* Li2Cu2NCl [Immm], (010) biaxial strain, ε = +1%: r2SCAN meta-GGA (remark: doubtful) electron effective mass m* 0.68 m0
* open-framework Si (Si24) [Cmcm], +1.5% biaxial strain in the (100) plane: r²SCAN+rVV10 (remark: doubtful) electron effective mass m* 0.28 m0; vs measured: unstrained Si (Fd-3m): electron mass 0.191 mₑ (the transverse mass)
* CuGaSiO4 [I212121], at a pressure of 3 GPa: DFT-LDA electron effective mass m* 0.48 m0
* bismuth sulfide [R-3m]: PBE+D3(BJ) electron effective mass m* 0.20 m0; vs measured: Bi2S3 (Pnma): electron mass 0.76 m_e (polycrystal, 3.4e+19 carriers per cm³, 295 K)